Simulation summary

LAK gives tetragonal Sn2CGe (space group P-4m2) an atomic volume of 23 Å3/atom.

PBE gives rhombohedral Cs2FI (space group R-3m) (at 3 GPa) an atomic volume of 36 Å3/atom.

When unstrained VO2 (P21/c) is measured, the volume is 9.79 Å³/atom (diffraction). PBE gives orthorhombic vanadium dioxide (VO2) (space group Pmc21) ((001) in-plane biaxial strain of +4.5%) (remark: not the ground state) an atomic volume of 11 Å3/atom.

PBEsol gives tetragonal Pb2HfSnO6 (lead hafnium tin oxide) (space group I4/m) (at 8 GPa) an atomic volume of 13 Å3/atom.

MACE-MPA-0 (machine-learned potential) gives rhombohedral ordered CdIn1.5Ga0.5O4 (space group R-3m) ((0001) in-plane biaxial strain of -1.6%) an atomic volume of 14 Å3/atom.

PET-OMAD-S (machine-learned potential) predicts that rhombohedral ordered AlP0.5Sb0.375As0.125 (space group R3m) ((0001) in-plane biaxial strain of -3%) has an atomic volume of 23 Å3/atom.

PET-OMat-S (machine-learned potential) predicts that monoclinic ZrTa3Si4 (zirconium tantalum silicide) (space group Pm) has an atomic volume of 16 Å3/atom.

PET-MAD-S 1.6+D3(BJ) (machine-learned potential) predicts that BiSbTe3 (space group R3m) has an atomic volume of 34 Å3/atom.

As measured, PdSn4 (Ccce) has a volume of 23.55 Å³/atom (diffraction). vdW-DF-C09 predicts that PdSn4 (space group Ccce) has an atomic volume of 24 Å3/atom.

As measured, unstrained NaInBr4 (P212121) has a volume of 32.80 Å³/atom (diffraction). optB88-vdW gives trigonal NaInBr4 (sodium indium bromide) (space group P3m1) (-1.5% [11-20] uniaxial strain) an atomic volume of 29 Å3/atom.

PBE+D3(BJ) gives trigonal MoSeTe (space group P-3m1) an atomic volume of 22 Å3/atom.

PET-OMAD-S (machine-learned potential) predicts that tetragonal niobium phosphide (NbP) (space group I41md) ((001) in-plane biaxial strain of +0.8%) has an atomic volume of 16 Å3/atom.

Stillinger-Weber (force field) gives ZnHgSeTe (space group Pmm2) (+3% biaxial strain in the (001) plane) an atomic volume of 29 Å3/atom.

WC predicts that hexagonal ordered CuS0.5Se0.5 (space group P-6m2) (at 12 GPa) has an atomic volume of 16 Å3/atom.

As measured, HfGeO4 (I41/a) at ambient pressure has a volume of 10.34 Å³/atom (diffraction). AM05 predicts that HfGeO4 (space group P-4m2) (at 20 GPa) has an atomic volume of 10 Å3/atom.

PET-OMat-S (machine-learned potential) predicts that tetragonal Co3Pt2Si10 (cobalt platinum silicide) (space group I4/mmm) has an atomic volume of 14 Å3/atom.

PET-MAD-S 1.6 (machine-learned potential) gives WAlN2 (space group P63/mmc) an atomic volume of 9 Å3/atom.

PBE gives trigonal Rb4IrAuC4 (rubidium iridium gold carbide) (space group P-3m1) an atomic volume of 28 Å3/atom.

LDA gives hexagonal NbW2CN2 (space group P-6m2) (+2.4% [0001] uniaxial strain) an atomic volume of 10 Å3/atom.

PBEsol gives tetragonal La3Si2N3O4 (space group I-4m2) an atomic volume of 12 Å3/atom.

PET-OMat-S (machine-learned potential) gives hexagonal LiCaGa intermetallic (space group P-6m2) ((0001) in-plane biaxial strain of -0.8%) an atomic volume of 23 Å3/atom.

RPBE predicts that elpasolite Cs2LiLaCl6 (space group Fm-3m) has an atomic volume of 35 Å3/atom.

PBE gives monoclinic ordered Zr0.5Ti0.5GeSi (space group P2) an atomic volume of 16 Å3/atom.

PBE+D3 predicts that rhombohedral ordered In0.5Al0.5Bi (space group R3m) has an atomic volume of 36 Å3/atom.